GdC2 (I4/mmm) was studied in AM05 (remark: in its own antiferromagnetic order), where its net magnetic moment μ equals 0.00 Bohr magnetons per atom.

double perovskite cesium sodium iron chloride was studied in optB88-vdW (remark: in its own antiferromagnetic order), where its net magnetic moment μ equals 0.00 Bohr magnetons per atom.

MnGa4 (Im-3m) was studied in SCAN (remark: in its own antiferromagnetic order), where its net magnetic moment μ equals 0.00 Bohr magnetons per atom.

Within DFT (PBE), L21 GaVCo2 is found to have a net magnetic moment μ of 0.50 Bohr magnetons per atom. In the lab, it shows a saturation moment per atom of 0.48 μB.